First-principles data

HISS+SOC predicts that LaYCN2O2 in P3m1 (at 20 GPa) has a calculated electronic band gap of 5.7 eV.

r²SCAN predicts that ordered GeS0.6Te0.4 in C2/m has a calculated electronic band gap of 0.3 eV.

HSE06 gives Hg2MgTeSSe in P21 a calculated electronic band gap of 1.3 eV.

LDA predicts that ZrS2 in R-3m (+1% (0001) biaxial strain) has a calculated electronic band gap of 0.5 eV. When unstrained ZrS2 (P-3m1) is measured, the band gap is 1.82 eV.

r²SCAN gives BeMgGe2P4 in I-4 (-3.6% (001) biaxial strain) a calculated electronic band gap of 1.2 eV.

GLLB-SC predicts that HgCu2SiSeS2Te in Cm (ε = -1.5% along [100], all other strain components zero) has a calculated electronic band gap of 1.1 eV.

evGW0@PBEsol predicts that 6H-SiC in P63mc (+2.4% (0001) biaxial strain) has a calculated electronic band gap of 2.8 eV. When unstrained SiC (6H, P63mc) is measured, the band gap is 2.86 eV (300 K).

r2SCANh predicts that Be2TeS in P2/m has a calculated electronic band gap of 2.7 eV.

MS2 predicts that Co2Ru2YLaB4 in C222 has a calculated electronic band gap of 0.0 eV.

HSE06 gives ordered CuInSe1.5S0.5 in C2 (pressure: 4 GPa) a calculated electronic band gap of 1.1 eV. Experimentally, CuInSe1.5S0.5 (alloy, I-42d) has a band gap of 1.0 eV (film, spray pyrolysis).

PBEsol predicts that ZnTaGe2 in P4/mmm has a calculated electronic band gap of 0.0 eV.

r²SCAN gives L10 MnPd in P4/mmm (-1.5% uniaxial strain along [110]) a calculated electronic band gap of 0.0 eV.

DD-r2SCANH+SOC gives ordered SrLaAgSe0.5S2.5 in Cm a calculated electronic band gap of 2.4 eV.

HSEsol predicts that GaIrNbLi in F-43m has a calculated electronic band gap of 1.0 eV.

HSE06 predicts that Ag2PbBr4 in C2/m (+1.5% biaxial strain in the (010) plane, other dimensions held) (remark: doubtful: the k-points may have missed a band edge, or a crossing of bands) has a calculated electronic band gap of 3.5 eV.

optB88-vdW predicts that Ag2BaSiSe4 in I-42m (remark: doubtful: the gap is so narrow that the bands may be crossed or inverted) has a calculated electronic band gap of 0.1 eV. Measurements on it find a band gap of 1.83 eV (tetragonal).

HSE06 predicts that Mn2Co4In3Ga3 in I4/mmm has a calculated electronic band gap of 0.0 eV.

HSE06 gives Al2Co3Ge2 in Immm (+1% (100) biaxial strain) a calculated electronic band gap of 0.0 eV.

SOGGA predicts that InGaAlBP4 in I-4 has a calculated electronic band gap of 1.0 eV.

HSE06 gives CoAsTe in Pmn21 a calculated electronic band gap of 0.0 eV.

HSE06 predicts that TaRuP in F-43m has a calculated electronic band gap of 1.3 eV.

rVV10 gives Pt2FeMg in P4/mmm (+0.5% (001) biaxial strain) a calculated electronic band gap of 0.0 eV.

WC gives PtMgSrGe2 in I-4m2 (+0.75% (001) biaxial strain) a calculated electronic band gap of 0.0 eV.

rMGGAC gives Mg3ZnO4 in R-3m (-1.5% uniaxial strain along [0001]) a calculated electronic band gap of 4.4 eV.

r2SCAN+rVV10 predicts that FeInF6 in P-1 ([11-20] axis strained uniaxially by -0.5%) has a calculated electronic band gap of 2.7 eV.

HSE06 gives Bi2GeO5 in Cmc21 ((100)-plane biaxial strain: +1.5%, cell clamped out of plane) a calculated electronic band gap of 3.8 eV. Experimentally, Bi2GeO5 (orthorhombic, Cmc21) has an optical gap of 3.35 eV (powder, nanostructure, from absorption edge near 370 nm, nanosheet microflowers, UV-vis diffuse reflectance).

PBEsol+D3 gives Tl3Ga3SSe5 in Cm (remark: doubtful: the gap is so narrow that the bands may be crossed or inverted) a calculated electronic band gap of 0.1 eV.

HSE06 predicts that D03-ordered AlFe3 has a calculated electronic band gap of 0.0 eV. Measurements on it find a band gap of 0 eV (metallic, no gap).

HSE06 predicts that BaHfN2 in P4/nmm (remark: doubtful: the pseudopotential, basis or grid may have caused an error) has a calculated electronic band gap of 2.0 eV. In experiments on it, the band gap is 2.17 eV (polycrystal, optical absorption edge).

HSE06 predicts that ordered In0.25Ga0.25Al0.5N in Cm has a calculated electronic band gap of 2.9 eV.

PBEsol gives CuLuSe2 in Pnma a calculated electronic band gap of 1.1 eV.

HSE06 gives ordered Ge0.6Si0.4 in R-3m (+1.5% (0001) biaxial strain) a calculated electronic band gap of 0.9 eV. Measurements on Ge0.6Si0.4 (alloy, amorphous) find an optical gap of 1.53 eV (film, hydrogenated (about 10 at.% H), E04 gap (absorption 10^4 cm-1), photothermal deflection spectroscopy).